First-principles data

compound	symmetry	system	method	remark	result	observed
TiAgCo4	F-43m	-	LDA	-	electronic density of states near the Fermi level (within about 0.2 eV) 1.511 states/eV per atom; degree of spin polarisation around EF -64.43 %; maximum site-projected spin moment 1.195 μ_B	-
Ir3CoTi2	R-3m	-	HSE06	doubtful: the cells may be in different spin or electronic states, so their differences needn't come from the stated change	volume per atom 14.5 Å3/atom	-
coesite (silica)	-	+1% (010) biaxial strain	PBEsol	without LO-TO splitting	highest phonon wavenumber at q = 0 (without LO–TO splitting) 1186 cm⁻¹	unstrained SiO2 (rutile (stishovite), P42/mnm): highest zone-centre phonon 967 cm⁻¹ (Raman scattering)
AgZrCd	P6_3/mmc	-	HSE06	-	volume per atom 19.9 Å3/atom	-
SnCu2Br6	R-3	-	HSE06+D3	-	cell length a 6.757 Å; c lattice constant 19.54 Å; density 4.676 g/cc; mean nearest-neighbour (NN) spacing 2.411 Å; smallest first-neighbour distance of tin 2.635 Å; maximum first-shell Sn–neighbour separation r_max 2.635 Å	-
LaHfNi	P4/nmm	-	r2SCAN+rVV10	-	volume per atom 22.4 Å3/atom	-
Mg2SSe	R-3m	P = 2.5 GPa	r²SCAN	-	relative change in volume ΔV/V0 -3.134 %	-
wurtzite magnesium selenide	-	+2% (0001) biaxial strain	r2SCAN+D3(BJ)-ATM	-	strain energy Es 5.281 meV/atom; mean in-plane stress (negative in compression) 1.597 GPa	-
ZnBa2O2ClBr	I4mm	-	vdW-DF-C09	-	ΔHf -2.59 eV/atom	-
CuGeAsS	R3m	-	PBEsol	-	incompressibility 78 GPa	-
Cu3AgNi	R3m	-	vdW-DF-C09	-	magnetic moment per atom 0.01 μB/atom	-
Cu4Ni2Sn3Sb3	R32	+2% biaxial strain in the (11-20) plane	HISS	-	electronic density of states near the Fermi level (within about 0.4 eV) 0.313 states/eV per atom; mean in-plane stress (negative in compression) 2.135 GPa	-
HfRb2F4Cl2	C2/m	-	r²SCAN	doubtful: two programs disagree under PBEsol	reciprocal of the direction-averaged inverse hole effective mass 6.109 m_0	-
InRb2CsBr4	P2/m	ε_[010] = +3.6%, uniaxial	PET-MAD-S 1.6 (machine-learned potential)	-	strain energy Es 2.263 meV/atom; uniaxial stress σ (positive in tension) 0.468 GPa	-
CuRuTi	I4mm	-	r²SCAN	-	density 8.551 g/cc; mean nearest-neighbour (NN) spacing 2.591 Å; cell length a 3.117 Å; c lattice constant 8.492 Å; avg. NN distance at the Ti site (10 neighbors) 2.656 Å	-
4H-zinc sulfide	-	ε_[11-20] = -2.4%, uniaxial	PBEsol	-	lowest ω_opt(Γ) (< 0 if imaginary) 54.09 cm⁻¹; average lattice thermal conductivity at 300 K 33.19 W/m-K; κL perpendicular to c at 300 K 33.19 W/m-K; κL,c(300 K) 33.18 W/m-K; average κL at 300 K (isotopically pure) 37.38 W/m-K	unstrained ZnS (F-43m): thermal conductivity 27.2 W/(m K) (298 K, multispectral-grade CVD); unstrained ZnS (wurtzite, P63mc): thermal conductivity 27 W/(m K) (in the basal plane); unstrained ZnS (zincblende, F-43m): thermal conductivity 0.264 W/(cm K) (273 K)